DFT results

YMo$_2$Fe$_{10}$ (No. 71) by DFT-PBE → a 4.719 Å, unit cell dimension b 8.512 Å, c-axis lattice parameter 8.574 Å
C (No. 96) by HSE06@PBE → calculated E$_g$^dir 6.866 eV [expt.: C (Fd-3m): smallest direct gap = 7.06 eV (extrapolated to 0 K, by spectroscopic ellipsometry, on type IIa diamond, or 7.14 eV by another analysis of the spectra)]
SrAl$_2$ZrO$_6$ (No. 155) by DFT-PBE → CBM effective mass 1.69 m₀
Zr$_2$MoN$_3$ (No. 71), at p = 12 GPa by DFT-PBEsol → calculated energy band gap 0.0 eV
gamma-CuTi-type TiAg, uniaxial strain ε = +1.5% along [001] by DFT-PBEsol → average volume per atom 17 Å³/atom [expt.: unstrained TiAg (P4/mmm): volume = 17.17 Å³/atom (diffraction)]
Al$_2$TeO$_6$ (No. 65) by DFT-PBE (remark: doubtful) → calculated energy band gap 0.5 eV
MgSiO3 (R32), +2.4% uniaxial strain along [1-100] by PBEsol+D3 → CBM effective mass 0.36 m₀
MnCoSeTe (No. 156), uniaxial strain ε = +1% along [0001] by DFT-PBEsol → average lateral strain -0.418 %
GeSi$_5$N$_8$ (No. 6), (001) in-plane biaxial strain of -1.2% by DFT-PBE → harmonic average of the effective mass of holes over crystal directions 1.145 m₀, strain energy 4.504 meV atom⁻¹, mean in-plane stress σ$_∥$ (positive = tensile) -5.377 GPa
Sr$_4$ZrTi$_3$O$_{12}$ (No. 47) by DFT-PBEsol → average volume per atom 12 Å³/atom
HfTi3Si4 (Pmmm), -1.5% uniaxial strain along [001] by DFT-PBEsol → a 3.688 Å, unit cell dimension b 4.291 Å, c-axis lattice parameter 7.492 Å, theoretical density 6.085 g/cc, mean distance to the closest neighbouring atom 2.609 Å, shortest center-to-vertex distance in the Si coordination polyhedron 2.580 Å
MoAl (No. 65), uniaxial strain ε = +1.5% along [100] by DFT-PBEsol (remark: without LO-TO splitting) → highest Γ-point phonon frequency 361 cm⁻¹
B2 PdAl (Pm-3m) by DFT-PBE (remark: without LO-TO splitting) → highest Γ-point phonon frequency 224 cm⁻¹
GaS, ultrathin sheet, uniaxially strained by +1.6% along a shortest lattice vector by PW91 → E$_{vac}$ − E$_{VBM}$ 6.2 eV
Hg$_4$S$_3$Te (No. 8) by Stillinger-Weber (force field) → Hill shear modulus 20.25 GPa, Young's modulus (Voigt–Reuss–Hill average) 54.63 GPa, isotropic Poisson ratio (VRH) 0.349, polycrystalline longitudinal elastic wave velocity v$_l$ 3.326 km/s, aggregate shear-wave velocity V$_S$ 1.602 km/s, Debye temperature from elastic constants 178.7 K
W$_2$Mo$_2$S$_7$Se (No. 156), (0001) in-plane biaxial strain of -1.5% by MACE-MPA-0+D3(BJ) (machine-learned potential) → strain energy 8.507 meV atom⁻¹, mean in-plane stress σ$_∥$ (positive = tensile) -5.199 GPa